Q: What does PET-OMAD-S (machine-learned potential) give for ordered Sn0.5Ge0.5Se (#123)?
A: The formation energy is -0.31 eV per atom.

Q: What does vdW-DF give for the Mo-Pt compound Mo2Pt (#155)?
A: The formation energy is -0.12 eV per atom.

Task: estimate the PBE result for the hafnium zirconium chromium nitride Hf2ZrCr2N5 (#139).
Answer: formation energy -1.20 eV per atom

Q: What does MACE-MPA-0 (machine-learned potential) give for ordered InAs0.5Sb0.5 (#156)?
A: The formation energy is -0.17 eV per atom.

Task: estimate the LDA result for GeSi7C4 (P3m1) (remark: doubtful: it includes the strain energy of another functional's geometry).
Answer: formation energy 0.14 eV per atom

Q: What does PBEsol give for SnGe (P63/mmc) (remark: doubtful: it includes the strain energy of another functional's geometry)?
A: The formation energy is 0.16 eV per atom.

Task: estimate the MACE-MPA-0 (machine-learned potential) result for the rubidium lithium lutetium chloride Rb2LiLuCl6 (#166).
Answer: formation energy -2.22 eV per atom

Task: estimate the PBE+U result for K2V3O8 (P4bm).
Answer: formation energy -2.45 eV per atom

Task: estimate the RPBE result for the potassium oxide KO (#189) (remark: doubtful: it includes the strain energy of another functional's geometry).
Answer: formation energy -0.86 eV per atom
In the lab, K2O2 (Cmce) shows a formation enthalpy of -496 kJ/mol (298 K).

Q: What does PBEsol give for ordered Hf0.5Zr0.5S2 (#11)?
A: The formation energy is -1.59 eV per atom.

Q: What does r2SCAN give for Cs2Pb2Cl5Br (#65) (remark: doubtful: it includes the strain energy of another functional's geometry)?
A: The formation energy is -1.72 eV per atom.

Q: What does PBE+D3(BJ) give for In4Ga2Sb3As3 (#8) (remark: doubtful: it includes the strain energy of another functional's geometry)?
A: The formation energy is -0.11 eV per atom.

Task: estimate the PBE+U result for Mn2CoB2O6 (Pnnm).
Answer: formation energy -2.31 eV per atom

Task: estimate the WC result for Zr2SnGeO8 (#35).
Answer: formation energy -2.59 eV per atom

Task: estimate the r2SCAN result for Ti3Zr3C4 (P3m1).
Answer: formation energy -0.81 eV per atom

Q: What does PBE give for SnSi3CGe3 (#8)?
A: The formation energy is 0.18 eV per atom.

Task: estimate the PBEsol result for the Ti-Re-Fe-Co compound TiReFeCo (#99) (remark: doubtful: it includes the strain energy of another functional's geometry).
Answer: formation energy -0.02 eV per atom

Q: What does PET-OMat-S (machine-learned potential) give for CdZn2PSb (#99)?
A: The formation energy is 0.07 eV per atom.

Task: estimate the PBEsol result for FeVO4 (F222) (remark: doubtful: it includes the strain energy of another functional's geometry).
Answer: formation energy -1.93 eV per atom
When FeVO4 (P-1) is measured, the formation enthalpy is -277.72 kcal/mol (298 K).

Task: estimate the PBE result for the titanium platinum nickel silicide Ti2PtNiSi4 (#6) (remark: doubtful: it includes the strain energy of another functional's geometry).
Answer: formation energy -0.48 eV per atom

Q: What does PBEsol give for CsRbNaScF6 (#129)?
A: The formation energy is -3.34 eV per atom.

Task: estimate the PBE+U result for the lithium manganese tin oxide LiMnSnO4 (#74).
Answer: formation energy -2.14 eV per atom

Task: estimate the optB88-vdW result for SnNb3C2Ge2 (#156) (remark: doubtful: it includes the strain energy of another functional's geometry).
Answer: formation energy 0.39 eV per atom

Q: What does PBEsol give for KNbO3 (Pm-3m)?
A: The formation energy is -2.64 eV per atom.
As measured, KNbO3 (orthorhombic perovskite, Amm2) has a formation enthalpy of -1336 kJ/mol (powder, 298 K, oxide melt solution calorimetry with thermochemical cycle).